* WRh (Pmma): r²SCAN V/N 14.6 Å3/atom
* RuWPtAl (F-43m): SOGGA lowest ω_opt(Γ) (< 0 if imaginary) 150.8 1/cm
* FeRh4ZnIn2 (P4/mmm): rVV10 M_orb for the most magnetic atomic species 0.083 Bohr magnetons, ν_H 0.328, aggregate compressional wave velocity V_P 4.941 km/s, shear sound speed (polycrystalline) 2.498 km/s, Debye temperature from elastic constants 333.5 K
* Rh10SnGe5 (Pm): r²SCAN density of states within about 0.4 eV of the Fermi energy 0.514 states/eV per atom
* PdTeI₂ (P2₁/m, no. 11), [100], [010] shear strain component = +1.5%: rev-vdW-DF2 (remark: doubtful: this method may have relaxed the cell to another structure than the given one) density of states within about 0.2 eV of the Fermi energy 0.110 states/eV per atom
* Xe (Fm3̄m, no. 225): SCAN+rVV10 V/N 58.4 Å3/atom
* Ba3As2N (P-62m): r²SCAN computed direct band gap 0.369 eV
* Fe₂PtB₂ (P4/mbm, no. 127), with the lattice vectors of Fe₂NiB₂: HSE density of states within about 0.2 eV of the Fermi energy 0.271 states/eV per atom, DOS spin polarization near E_F -13.88 %, largest atomic spin magnetic moment 2.537 Bohr magnetons
* BaPbHf₂O₆ (Pmm2, no. 25), [001], [010] shear strain component = +4.5%: GGA-PBEsol (remark: doubtful) directional harmonic mean hole mass ⟨1/m_h*⟩⁻¹ 1.603 m_0
* AgSnGaF₆ (P3, no. 143): r²SCAN+rVV10 (remark: doubtful) directional harmonic mean hole mass ⟨1/m_h*⟩⁻¹ 5.725 m_0
* C₉H₇N₅ (P1̄, no. 2), P = 1.5 GPa: rVV10 (remark: doubtful) directional harmonic mean hole mass ⟨1/m_h*⟩⁻¹ 3.296 m_0
* BaTaRhO6 (P312): r²SCAN magnetization M 0.22 μ_B/atom
* Ag₂HfTeO₆ (Fm3̄m, no. 225): TASK computed direct band gap 3.654 eV
* C₈H₄N₂ (P2₁/c, no. 14): r²SCAN+D3(BJ) directional harmonic mean hole mass ⟨1/m_h*⟩⁻¹ 1.929 m_0
* Pd₃Co (P6₃/mmc, no. 194): r²SCAN magnetization M 0.80 μ_B/atom [expt.: Pd3Co (phase not stated): saturation moment per atom 0.84 μB]
* Ta₃VCo₂ (Fmm2, no. 42), [001] axis strained uniaxially by +1%: r²SCAN a 4.898 Å, b 8.412 Å, c-axis lattice parameter 8.541 Å, volumetric mass density 13.43 g/cm^3, mean distance to the closest neighbouring atom 2.520 Å, shortest center-to-vertex distance in the Co coordination polyhedron 2.449 Å
* ZrRhGa (P6̄2m, no. 189): r²SCAN elastic constant C33 160.2 GPa, elastic constant C44 74.70 GPa, ν_H 0.358, aggregate compressional wave velocity V_P 5.136 km/s, shear sound speed (polycrystalline) 2.416 km/s, Debye temperature from elastic constants 315.7 K
* GaBiC (R3̄m, no. 166): r²SCAN+rVV10 V/N 17.9 Å3/atom
* BaMg₂Si₂O₇ (C2/c, no. 15), [100] axis strained uniaxially by -2%: GGA-PBEsol ε_s 9.8
* Ta₄C₅ (I4/m, no. 87): GGA-PBEsol E_form -0.15 eV/atom
* LuAl2GaN4 (Cmmm): r²SCAN computed band gap 2.75 eV
* CSi₅ (R32, no. 155): r²SCAN V/N 16.3 Å3/atom
* B11 TiCu: r²SCAN V/N 14.1 Å3/atom [expt.: volume 14.22 Å³/atom (diffraction)]
* gadolinium aluminum garnet (Gd₃Al₅O₁₂): mTASK magnetization M 1.05 μ_B/atom